PET-OMat-S (machine-learned potential) run on Ta₄VW (Pmma) finished: polycrystalline transverse sound velocity = 1.666 km/s, Debye temperature (elastic) = 217.6 K
DFT-PBEsol run on MgHgTe₂ (C2/c) finished: calculated band gap = 0.89 eV
r2SCAN+rVV10 run on InBNP (C2/m) finished: incompressibility = 104 GPa
DFT (r2SCAN) run on Ga₆AlSb₃As₄ (Imm2) finished: E_form = -0.35 eV atom⁻¹
vdW-DF-C09 run on Pt₂PdMn₃ (P3m1), NSP calculation finished: N(E) within ~0.4 eV of EF = 1.438 states/eV per atom
DFT (LDA) run on L10 TiRh finished: volume = 14.1 Å³/atom [measured: volume = 14.60 Å³/atom (diffraction)]
hybrid DFT (HSE06) run on NbNi7 (P-6m2) finished: E_form = 0.06 eV atom⁻¹
GW (G0W0@PBEsol) run on ScGeBiTe4, sheet, +0.5% biaxial strain in its plane (remark: doubtful: the step to a band edge, which was taken from another method's bands, may not hold here) finished: calculated smallest direct gap = 1.382 eV